DFT results

According to hybrid DFT (HSE06), V2Fe in No. 164 (at a pressure of 7.5 GPa) has a volume of 11.4 Å3/atom.

At the hybrid DFT (HSE06) level, La3FeBi in R3m (+2% biaxial strain in the (0001) plane) shows a volume of 30.0 Å3/atom.

At the hybrid DFT (HSE06) level, KLaS2 (potassium lanthanum sulfide) in No. 166 (under uniaxial strain of -3% in the [1-100] direction) shows a volume of 28.8 Å3/atom. Experiment gives unstrained KLaS2 (R-3m) a volume of 28.79 Å³/atom (300 K, diffraction).

According to DFT (r2SCAN), NiAs-type scandium monotelluride has a volume of 25.7 Å3/atom.

According to WC, AuAlS2 in P2/c (+2.25% uniaxial strain along [001]) has a volume of 18.8 Å3/atom.

According to r2SCAN+rVV10, Ni2In3 in P-3m1 (-1.6% uniaxial strain along [11-20]) has a volume of 17.2 Å3/atom. Measurements on unstrained Ni2In3 (P-3m1) find a volume of 17.65 Å³/atom (diffraction).

According to DFT (LDA), CdBiP in I212121 has a volume of 25.4 Å3/atom.

According to HISS, La4O in No. 221 ((110) plane strained biaxially by -2.4%) has a volume of 28.1 Å3/atom.

At the DFT (LDA) level, InGa2Al3Sb6 in P3m1 (at 2 GPa) shows a volume of 28.5 Å3/atom.

At the TPSS level, Sb2S3 (antimony(III) sulfide) in No. 43 shows a volume of 30.3 Å3/atom. When Sb2S3 (Pnma) is measured, the volume is 24.36 Å³/atom (diffraction).

At the SevenNet-0 (machine-learned potential) level, paramontroseite vanadium(IV) oxide (remark: doubtful: it relaxed to a cell whose proportions differ from the given one's by over 8%) shows a volume of 11.4 Å3/atom. Experiment gives it a volume of 11.21 Å³/atom (diffraction).

At the DFT (r2SCAN) level, BaCN2 (barium carbodiimide) in No. 166 shows a volume of 20.4 Å3/atom.

According to PET-MAD-S 1.6 (machine-learned potential), LuAgCuZn3 in No. 38 has a volume of 16.2 Å3/atom.

At the MS-PBEl level, NbCu2 in Immm shows a volume of 13.7 Å3/atom.

According to hybrid DFT (HSE06), MgLa2YN in No. 123 has a volume of 25.7 Å3/atom.

According to optB88-vdW, TiMoNiAu in No. 99 has a volume of 15.1 Å3/atom.

At the hybrid DFT (HSE06) level, Ag3SO4F in No. 215 (under uniaxial strain of -3% in the [110] direction) shows a volume of 14.3 Å3/atom.

According to DFT (r2SCAN), InAsS4 in No. 82 has a volume of 26.3 Å3/atom.

According to PBEsol+D3(BJ), BaMgTeSe in Pm has a volume of 28.5 Å3/atom.

At the rVV10 level, L12 TaRh3 in Pm-3m shows a volume of 15.1 Å3/atom. Experiment gives it a volume of 14.38 Å³/atom (diffraction).

At the DFT (r2SCAN) level, Ca6Cu2AuBi3 in No. 71 shows a volume of 26.8 Å3/atom.

According to DFT (PBEsol), Au2CrO2 in No. 164 ((0001) plane strained biaxially by +1%) has a volume of 12.9 Å3/atom.

According to DFT (LDA), PbCd2SeTe2 in No. 8 (under uniaxial strain of +0.75% in the [010] direction) has a volume of 34.3 Å3/atom.

At the hybrid DFT (HSE06) level, In3GaN3Sb in R3m shows a volume of 18.3 Å3/atom.